Calculated properties

Q: What does r2SCAN+U, at 300 K with vibrations give for BaCu3O4 in Cmmm?
A: The vibrationally corrected r²SCAN+U equilibrium volume at 300 K is 15.16 Å³/atom.
Experiment gives BaCu3O4 (Cmmm) a volume of 14.80 Å³/atom (diffraction).

Task: estimate the DFT-r2SCAN result for Fe5Pd in P4/mmm.
Answer: cell volume per atom 12.5 Å³/atom

Task: estimate the DFT-HSE06 result for orthorhombic CaV₄O₁₀ in Pmm2, #25 (remark: without scattering by spins).
Answer: aa component of the lattice thermal conductivity tensor at 300 K (phonon Boltzmann equation, DFT-HSE06) 6.45 W m-1 K-1, κ_lat along the b axis at 300 K from the phonon Boltzmann equation in HSE06 3.81 W m-1 K-1, κ_L,c (300 K, BTE, HSE06) 1.47 W m-1 K-1, mean phonon thermal conductivity κ_ph at 300 K for isotopically pure material (Boltzmann transport, HSE06) 3.92 W m-1 K-1 and phonon thermal conductivity in the direction of highest conductivity at 300 K from HSE06 Boltzmann transport calculations 6.45 W m-1 K-1

Q: What does DFT-r2SCAN give for monoclinic Cu₂Al₂TeS₃ in C2, #5?
A: The maximum directional lattice thermal conductivity at 300 K from the Boltzmann transport equation with r2SCAN is 6.32 W m-1 K-1.